First-principles data

trigonal CrWN2 (P3m1) / HSEsol / largest spin moment on one atom 1.795 μB
WSSe, 2D slab / MACE-MPA-0 (machine-learned potential) (remark: without LO-TO splitting) / top optical phonon 399 cm⁻¹
orthorhombic Nb3HfO8 (Pmmm) / DFT (PBE) / density of states within about 0.4 eV of the Fermi level 0.477 states/eV per atom
SnPbO3 (Amm2) / DFT (PBEsol) (remark: doubtful: it includes the strain energy of another functional's geometry) / energy of formation -1.45 eV per atom
trigonal NiPt2Rh (P3m1) / DFT (PBEsol) / net moment 0.47 μB per atom
TiPtSe2Te2, sheet, +2% uniaxial strain along a shortest lattice vector / DFT (PBEsol) / density of states within about 0.2 eV of the Fermi level 0.307 states/eV per atom / energy relative to the unstrained cell 1.831 meV/atom / uniaxial stress, positive in tension 0.918 N/m
rhombohedral NbTaCSi (R3m) / DFT (PBE) / lattice constant a 3.164 Å / lattice constant c 19.69 Å / density 9.162 g/cm³ / mean distance to the nearest neighbour 2.326 Å
karrooite (MgTi2O5) (Cmcm), +2% biaxial strain in the (100) plane / PET-OMAD-S (machine-learned potential) / energy relative to the unstrained cell 6.923 meV/atom / mean in-plane stress, positive in tension 4.753 GPa
CsCl-type RuSi, -3% [001] uniaxial strain / DFT (PBEsol) / volume 12.2 Å³ per atom
TiSiO4 (P63mc) / MACE-MPA-0+D3(BJ) (machine-learned potential) / lowest optical phonon at the zone centre (negative if imaginary) -81.69 cm⁻¹
tetragonal SnH2 (I4/mmm) / DFT (PBEsol) / density of states within about 0.2 eV of the Fermi level 0.230 states/eV per atom / mean Fermi velocity 10.46 10⁵ m/s
rhombohedral ordered Hg0.5Zn0.5Se0.5Te0.5 (R3m) / SevenNet-0 (machine-learned potential) / energy of formation -0.38 eV per atom
trigonal Zn2CdS2Se (P3m1) / WC / mean electron mass 0.11 electron masses
tetragonal GaSc2YN4 (P4/mmm) / mBJ / calculated band gap 1.26 eV
hexagonal Zr3Si3N8 (P-6) / PET-MAD-S 1.6+D3(BJ) (machine-learned potential) / lowest optical phonon at the zone centre (negative if imaginary) -225.0 cm⁻¹
hexagonal Nb2Ta2CN3 (P-6m2) / SevenNet-l3i5 (machine-learned potential) / lowest optical phonon at the zone centre (negative if imaginary) 79.38 cm⁻¹
Sn3ReS8 (P-6m2) / r2SCAN meta-GGA (remark: doubtful: it includes the strain energy of another functional's geometry) / energy of formation -0.17 eV per atom
SnO (Pmn21) / revPBE+D3(BJ) (remark: doubtful: it relaxed to a cell whose proportions differ from the given one's by over 8%) / hole mass (harmonic mean over directions) 1.034 m_e
RuPd2Ni3Si3 (Amm2), -1.5% biaxial strain in the (001) plane / DFT (PBE) / density of states within about 0.2 eV of the Fermi level 0.441 states/eV per atom
orthorhombic BiSrBa (Imm2), -3.6% isotropic strain within the (100) plane / DFT (PBE) / lattice constant a 5.364 Å / lattice constant b 5.101 Å / lattice constant c 18.02 Å / density 5.846 g/cm³ / mean distance to the nearest neighbour 3.431 Å / shortest distance from Bi to its first shell of neighbours 3.363 Å
alpha-Bi2SeO5 (Aem2), -1.5% biaxial strain in the (100) plane / PET-OMat-S+D3(BJ) (machine-learned potential) / energy relative to the unstrained cell 2.744 meV/atom / mean in-plane stress, positive in tension -1.803 GPa
VZrC2 (P4/mmm) / DFT (PBE) / elastic Debye temperature 773.8 K
tetragonal MgO (P42/mnm), at the lattice parameters of ZnO / DFT (PBEsol) (remark: without LO-TO splitting) / top optical phonon 613 cm⁻¹ [expt.: unstrained MgO (rocksalt, Fm-3m): highest zone-centre phonon 401 cm⁻¹ (powder, IR absorption)]
MgCu2-type Pd2Ba / PET-OMat-S (machine-learned potential) / lowest optical phonon at the zone centre (negative if imaginary) 81.44 cm⁻¹
Co (Fm-3m), +1% biaxial strain in the (110) plane / DFT (PBEsol) / calculated band gap 0.00 eV [expt.: unstrained Co (A1, Fm-3m): band gap 0 eV (metallic, no gap)]
famatinite-type Cu3AsSe4, (001) plane strained biaxially by +2%, remaining dimensions unchanged / r2SCAN meta-GGA / mean distance to the nearest neighbour 2.424 Å / shortest distance from Cu to its first shell of neighbours 2.412 Å / longest distance from Cu to its first shell of neighbours 2.442 Å
orthorhombic ordered TlGaSe0.5Te1.5 (Fmm2) / DFT (PBE) / lattice constant a 6.825 Å / lattice constant b 12.06 Å / lattice constant c 12.17 Å / density 6.696 g/cm³ / mean distance to the nearest neighbour 2.787 Å
zinc-blende ZnSe (F-43m) / PBE+D3(BJ) / density 5.290 g/cm³ / mean distance to the nearest neighbour 2.450 Å / lattice constant a 5.659 Å / shortest distance from Zn to another atom 2.450 Å [expt.: density 5.26 g/cm³ (cubic), a = 5.671 Å (cubic)]
10H-ZnS (P63mc), +4.5% uniaxial strain along [0001] / Stillinger-Weber (force field) / volume 20.1 Å³ per atom [expt.: unstrained ZnS (10-layer polytype, P63mc): volume 19.76 Å³/atom (diffraction)]
cubic In2SmLu (Fm-3m) / DFT (PBE) (remark: not the ground state) / density 8.374 g/cm³ / mean distance to the nearest neighbour 3.294 Å / lattice constant a 7.607 Å / mean distance from the Sm site to its 8 nearest neighbours 3.294 Å
cubic SnAl22Eu6 (Fm-3m) / PBE+U / net moment 1.51 μB per atom
tetragonal ordered Ge0.1Si0.9 (I-4m2) / r2SCAN meta-GGA / mean electron mass 0.26 electron masses